DFT results

HSE12s gives tetragonal ErSF [P4/nmm, #129] (remark: not the ground state) a largest local magnetic moment (spin contribution) of 2.928 μB.
DFT (LDA) predicts that cubic V₆PtNi [Pm3̄, #200] has a volume per atom of 13 Å³/atom.
hybrid DFT (HSE06) gives rhombohedral Sr₂RuGa [R3m, #160] (1.5 GPa) a computed bandgap energy of 0.0 eV.
EV93 gives tetragonal FrCs₂ScF₆ [I4/m, #87] a conduction-band effective mass of 0.49 m_0.
DFT (r2SCAN) predicts that FeCu3C6N6 [P-31m] (remark: doubtful: the run may have ended in a false, metastable or unconverged electronic or spin state) has a D(E) averaged from about 0.4 eV below to about 0.4 eV above EF of 0.367 states/eV per atom and a near-EF spin polarization of -69.62 %.
DFT (r2SCAN) gives tetragonal Ta₃Mo₂Co [P4/mmm, #123] a D(E) averaged from about 0.2 eV below to about 0.2 eV above EF of 0.771 states/eV per atom.
DFT (LDA) predicts that cubic TiAuGa [F4̄3m, #216] has a Poisson's ratio (Voigt–Reuss–Hill average) of 0.338, a vL (polycrystal) of 4.692 km s⁻¹, a transverse acoustic velocity vT in polycrystalline form of 2.321 km s⁻¹ and a Debye temperature from elastic constants of 297.2 K.
HISS+SOC gives Cu2TiS3 [C2/m] a computed bandgap energy of 1.5 eV.
DFT-PBEsol predicts that Ca2AlNbO6 [I4/m] (on the lattice of Sr2AlNbO6) (remark: without LO-TO splitting) has a maximum zone-center phonon frequency (no LO-TO splitting) of 788 1/cm.
As measured, Mn3Sn (P63/mmc) has an ordered moment of 2.54 μB (single crystal, for Mn, single-crystal neutron diffraction at 300 K). DFT (LDA) gives hexagonal Mn3Sn [P63/mmc] a D(E) averaged from about 0.2 eV below to about 0.2 eV above EF of 0.914 states/eV per atom, a near-EF spin polarization of -31.61 % and a largest local magnetic moment (spin contribution) of 3.251 μB.
rVV10 gives monoclinic ordered Ti₀.₂₅Zr₀.₇₅Se₀.₂₅Te₁.₇₅ [Pm, #6] a D(E) averaged from about 0.4 eV below to about 0.4 eV above EF of 0.418 states/eV per atom, an isotropic shear modulus μ (Hill approximation) of 19.22 GPa, a VRH Young's modulus of 47.74 GPa and a Poisson's ratio (Voigt–Reuss–Hill average) of 0.242.
DFT-PBEsol predicts that hexagonal ZrAuAl [P6₃/mmc, #194] ([112̄0] axis strained uniaxially by -3%) has a D(E) averaged from about 0.2 eV below to about 0.2 eV above EF of 0.780 states/eV per atom, an energy difference ΔE with respect to the unstrained lattice of 3.915 meV/atom and a uniaxial stress (+ tensile, − compressive) of -3.157 GPa.
rVV10 gives tetragonal YMnSi [P4/nmm, #129] a computed bandgap energy of 0.0 eV.
r²SCAN+D4 predicts that tetragonal MgLa₄Al [P4/mmm, #123] (remark: doubtful) has a D(E) averaged from about 0.2 eV below to about 0.2 eV above EF of 1.209 states/eV per atom.
DFT (r2SCAN) predicts that BaSr3Cl4F4 [I4mm] has a lowest zone-center optical phonon frequency (negative if imaginary) of 69.40 1/cm, an average electronic part of the relative permittivity of 2.587, a n_avg (long-wavelength limit, mean over directions) of 1.608 and an optical anisotropy Δn (ne − no) of -0.032.
hybrid DFT (HSE06) predicts that rhombohedral NaRuPb₂O₆ [R3, #146] (remark: doubtful: it relaxed to a cell whose proportions differ from the given one's by over 8%) has a lowest zone-center optical phonon frequency (negative if imaginary) of 81.89 1/cm.
rVV10 gives cubic W₇Ge [Pm3̄, #200] (in the V₇Ge lattice) a computed bandgap energy of 0.0 eV.
DFT-PBEsol predicts that orthorhombic VWN [Imma, #74] has a volume per atom of 11 Å³/atom.
HISS gives tetragonal HfPdGe₂ [P4/mmm, #123] (remark: without LO-TO splitting) a maximum zone-center phonon frequency (no LO-TO splitting) of 215 1/cm.
DFT-PBEsol gives orthorhombic Zr₂Ti₂PdPt₃Si₄ [Fmm2, #42] a formation enthalpy of -0.9 eV per atom.
hybrid DFT (HSE06) gives cubic SbRh₃ [Pm3̄m, #221] ((001)-plane biaxial strain: +2.4%) (remark: without LO-TO splitting) a maximum zone-center phonon frequency (no LO-TO splitting) of 240 1/cm.
hybrid DFT (HSE06) gives hexagonal aluminum diboride (AlB₂) [P6/mmm, #191] ([0001] axis strained uniaxially by -1%) a lowest zone-center optical phonon frequency (negative if imaginary) of 312.7 1/cm.
HSE12s predicts that tetragonal Ag₂Zn [I4/mmm, #139] ((100)-plane biaxial strain: +2.4%) has a lowest zone-center optical phonon frequency (negative if imaginary) of 75.81 1/cm.
r²SCAN+SOC predicts that rhombohedral W₄Pt [R3̄m, #166] has a formation enthalpy of 0.2 eV per atom.